At the HSE06 level, 27R-SiC (R3m) (+1.5% uniaxial strain along [1-100]) shows a computed band gap E_g of 2.82 eV. In the lab, unstrained SiC (6H, P63mc) shows a band gap of 2.86 eV (300 K).
At the MGGAC level, MgK2Te2 (Ibam) shows a computed band gap E_g of 3.87 eV.
At the HSE06 level, zinc-blende cobalt mononitride (uniaxial strain ∥ [110]: -4.5%) shows a computed band gap E_g of 0.00 eV.
According to HISS, SrScAu2Ga2 (P-3m1) has a computed band gap E_g of 0.00 eV.
According to HSE06, K5BrI4 (I4/mmm) has a computed band gap E_g of 4.91 eV.
At the HSE06 level, YLaRbKTe4 (P2/m) (-1.6% (001) biaxial strain) shows a computed band gap E_g of 1.99 eV.
According to HSE06, Sc6In2O (Fm-3m) has a computed band gap E_g of 0.00 eV.
At the DD-r2SCANH level, CaSr2O3 (P-3m1) shows a computed band gap E_g of 6.22 eV.
According to LDA (VWN), WTiGe2Si2 (C2) has a computed band gap E_g of 0.00 eV.
According to rMGGAC, Al4PAs2Sb (I-42m) has a computed band gap E_g of 1.96 eV.
At the HSE06 level, delta-tungsten mononitride (sheared by +3.6% between the [1-100] and [11-20] axes) shows a computed band gap E_g of 0.00 eV.
According to HSE12s, Tl4CdSb4Se (R3m) has a computed band gap E_g of 0.00 eV.
According to HSE06, Al5C3N (P63mc) has a computed band gap E_g of 1.62 eV. Measurements on Al5C3N (alloy, P63/mmc) find a band gap of 2.2 eV.
At the PBEsol+DMFT level, LaRu2GeP (I4mm) shows a computed band gap E_g of 0.00 eV.
At the HSE06 level, ZrCuSiAs-type LaZnAsO (P4/nmm) shows a computed band gap E_g of 1.35 eV. When it is measured, the band gap is 1.5 eV (tetragonal ZrCuSiAs-type, quoted from earlier work).
According to PBEsol+SOC, Ni3ZrB (Pm-3m) has a computed band gap E_g of 0.00 eV.
According to PBEsol, BeZn3Se4 (R3m) has a computed band gap E_g of 1.66 eV.
At the DD-PBE0 level, NaCuSe (Cmcm) (at 6 GPa) shows a computed band gap E_g of 2.30 eV.
At the HSE03 level, GaFe3Si2 (P6/mmm) (-0.8% (0001) biaxial strain) shows a computed band gap E_g of 0.00 eV.
At the HSE06 level, Ni2SrSi (R-3m) shows a computed band gap E_g of 0.00 eV.
At the HSE06 level, Au2SbSe (Cm) shows a computed band gap E_g of 0.00 eV.
According to DD-r2SCANH, Mg4KSb3 (R-3m) (ε_biax = +3% in the (0001) plane, all other strains zero) has a computed band gap E_g of 1.48 eV.
According to CAM-B3LYP, LiNCO (R-3) has a computed band gap E_g of 9.50 eV.
According to HSE06, rock-salt hafnium nitride (uniaxial strain ∥ [111]: +0.8%) has a computed band gap E_g of 0.00 eV. Experimentally, unstrained HfN (Fm-3m) has a band gap of 0 eV (a metal, no gap).